| compound | symmetry | case | lab value | theory | remark | result |
|---|---|---|---|---|---|---|
| NbNiAl$_{2}$ | I$\bar{4}$m2 | - | - | PBE | - | electronic DOS in a window of about ±0.2 eV centered on the Fermi energy 0.845 states/eV per atom; average electron speed at the Fermi level 2.963 10⁵ m/s |
| wurtzite GaN | P63mc | - | band gap 3.39 eV (wurtzite, 298 K) | PBE | - | calculated bandgap 1.71 eV |
| Cd$_{4}$S$_{3}$Te | P3m1 | - | - | PBEsol | - | bulk elastic modulus 54 GPa |
| Pd$_{2}$SnGe | Pmn2$_{1}$ | uniaxial strain ∥ [100]: -3%, transverse dimensions constant | - | rVV10 | - | electronic DOS in a window of about ±0.2 eV centered on the Fermi energy 0.270 states/eV per atom; elastic strain energy 6.546 meV per atom; uniaxial stress (tension positive) -3.637 GPa |
| Ag | Fm-3m | - | C44 46.1 GPa | LDA | - | stiffness matrix element C44 57.88 GPa |
| HfSiO$_{4}$ (hafnium(IV) silicate) | Cmmm | - | HfSiO4 (amorphous): band gap 6.0 eV | GW (G₀W₀@LDA) | - | calculated bandgap 3.98 eV |
| Pb$_{2}$BiTaO$_{6}$ | Fm$\bar{3}$m | - | - | PBEsol | - | calculated minimum direct band gap 0.969 eV |
| NbWV$_{2}$O$_{8}$ | P2/m | -1.5% axial strain in the [100] direction | - | MACE-MPA-0 (machine-learned potential) | doubtful: it relaxed to a cell whose proportions differ from the given one's by over 8% | atomic volume 11.6 Å³/atom |